{"formula": "Ca3YNP2", "sg": "Immm", "case": "+1.5% uniaxial strain along [001]", "xc": "GGA-PBEsol", "cell volume per atom [Å³ per atom]": 21.9}
{"formula": "Sn4H8N2S2", "sg": "#15", "xc": "rVV10", "formation enthalpy [eV atom⁻¹]": 0.23}
{"formula": "Co2Pt2NiAl", "sg": "#12", "case": "-1.5% axial strain in the [001] direction", "xc": "EAM (force field)", "cell volume per atom [Å³ per atom]": 12.9}
{"formula": "1T-TaS2", "sg": "P-3m1", "xc": "BEEF-vdW", "elastic constant C13 [GPa]": 4.43, "elastic constant C33 [GPa]": 21.67, "elastic constant C44 [GPa]": 5.08, "Voigt-Reuss-Hill Poisson ratio ν_VRH": 0.225}
{"formula": "ordered SnS0.2Se0.6Te0.2", "sg": "#160", "case": "at 1 GPa", "xc": "GGA-PBEsol", "cell parameter a [angstrom]": 4.205, "unit-cell edge length c [angstrom]": 51.27, "mass per unit volume [g/cm^3]": 6.281, "mean NN distance [angstrom]": 2.946, "shortest Se–X distance (X in the first shell) [angstrom]": 2.954, "first-shell Se bond distance (max.) [angstrom]": 2.966}
{"formula": "C6H4ClBi3", "sg": "P-1", "xc": "PET-MAD-S 1.6+D3(BJ) (machine-learned potential)", "Hill-averaged shear modulus GH [GPa]": 5.32, "aggregate Young's modulus Y (VRH) [GPa]": 14.02, "Voigt-Reuss-Hill Poisson ratio ν_VRH": 0.319}
{"formula": "ScBi3Sb2S9", "sg": "#156", "xc": "MACE-MPA-0+D3(BJ) (machine-learned potential)", "minimum optical phonon frequency ω_min at the Γ point (imaginary modes negative) [cm^-1]": 14.54}
{"formula": "KV2Br6", "sg": "#162", "case": "ferromagnetic", "xc": "HSE06 hybrid DFT", "largest atomic spin magnetic moment [Bohr magnetons]": 2.379}
{"formula": "ordered Ga0.5Al0.5P0.5As0.5", "sg": "#25", "xc": "GFN1-xTB (tight binding)", "cell volume per atom [Å³ per atom]": 22.2}
{"formula": "Cr8Ir", "sg": "#139", "case": "+3% uniaxial deformation along [001], cell otherwise fixed", "xc": "GGA-PBEsol", "density of electronic states g(E) within roughly 0.2 eV on either side of the Fermi level [states/eV per atom]": 1.081, "strain energy [meV atom⁻¹]": 15.20, "stress along the uniaxial loading direction (positive for tension) [GPa]": 13.53}
{"formula": "O", "sg": "P42/mnm", "case": "at 6 GPa", "xc": "r²SCAN+D3(BJ)", "optical absorption threshold at 10 per micron [eV]": 5.947, "spectral reflectance at 589 nm [%]": 4.770, "589 nm refractive index": 1.559, "589 nm extinction coefficient": 0.000, "193 nm refractive index": 1.915, "193 nm extinction coefficient": 0.620, "experimental value": "O2 (solid) at ambient pressure: refractive index 1.25 (4 K)"}
{"formula": "bcc lithium", "xc": "GW (G0W0@PBE)", "theoretical electronic band gap [eV]": 0.00, "experimental value": "band gap 0 eV (bcc, a metal, no gap)"}
{"formula": "TlInSe", "sg": "C2/m", "case": "+0.5% biaxial strain in the (001) plane", "xc": "r2SCAN meta-GGA", "theoretical electronic band gap [eV]": 0.00}
{"formula": "ordered Rb2Al2.5In0.5", "sg": "#44", "case": "under biaxial strain of -1% in the (001) plane", "xc": "r2SCAN meta-GGA", "strain energy [meV atom⁻¹]": 1.270, "average in-plane stress (tensile positive) [GPa]": -0.611}
{"formula": "AgSnAs", "sg": "C2", "case": "on the lattice of AuSnAs", "xc": "r2SCAN meta-GGA", "mean NN distance [angstrom]": 2.540, "⟨d⟩ from the Ag site to its 4 NNs [angstrom]": 2.609}
{"formula": "sulfur dioxide (SO2)", "sg": "#4", "xc": "rev-vdW-DF2", "formation enthalpy [eV atom⁻¹]": -1.17}
{"formula": "vanadium carbide (VC)", "sg": "#187", "xc": "HISS", "cell volume per atom [Å³ per atom]": 9.0, "experimental value": "VC (Fm-3m): volume 9.14 Å³/atom (diffraction)"}
{"formula": "TaRuSi", "sg": "Pnma", "xc": "PET-OMat-S (machine-learned potential)", "Hill-averaged shear modulus GH [GPa]": 95.99, "aggregate Young's modulus Y (VRH) [GPa]": 252.3, "Voigt-Reuss-Hill Poisson ratio ν_VRH": 0.314, "longitudinal sound velocity vl (polycrystalline) [km/s]": 5.542, "polycrystalline transverse sound velocity [km/s]": 2.884, "Debye temperature from elastic wave velocities [K]": 390.7, "experimental value": "TaRuSi (orthorhombic TiFeSi type, Ima2): Debye temperature 296 K (ceramic, calorimetric, low-temperature specific heat)"}
{"formula": "LaAlSe3", "sg": "#221", "xc": "HSE06 hybrid DFT", "theoretical electronic band gap [eV]": 0.00}
{"formula": "Ti4SnSiC2", "sg": "P-6m2", "case": "+0.5% uniaxial strain along [11-20]", "xc": "DFT-LDA", "density of electronic states g(E) within roughly 0.2 eV on either side of the Fermi level [states/eV per atom]": 0.415}
{"formula": "IrPtPd4Au2", "sg": "#139", "xc": "r²SCAN+rVV10", "cell volume per atom [Å³ per atom]": 15.2}
{"formula": "HfSn4S8Se2", "sg": "#12", "case": "under biaxial strain of +1.5% in the (001) plane", "xc": "HSE06+D3(BJ)", "theoretical electronic band gap [eV]": 1.39}
{"formula": "C6Al2Cl10N2Te4", "sg": "#2", "xc": "DFT-LDA", "remark": "doubtful", "conduction-band effective mass [m₀]": 1.33}
{"formula": "HfSn2O6", "sg": "#162", "xc": "MACE-MPA-0 (machine-learned potential)", "elastic constant C44 [GPa]": 131.1, "Voigt-Reuss-Hill Poisson ratio ν_VRH": 0.276, "longitudinal sound velocity vl (polycrystalline) [km/s]": 6.389, "polycrystalline transverse sound velocity [km/s]": 3.554, "Debye temperature from elastic wave velocities [K]": 508.8}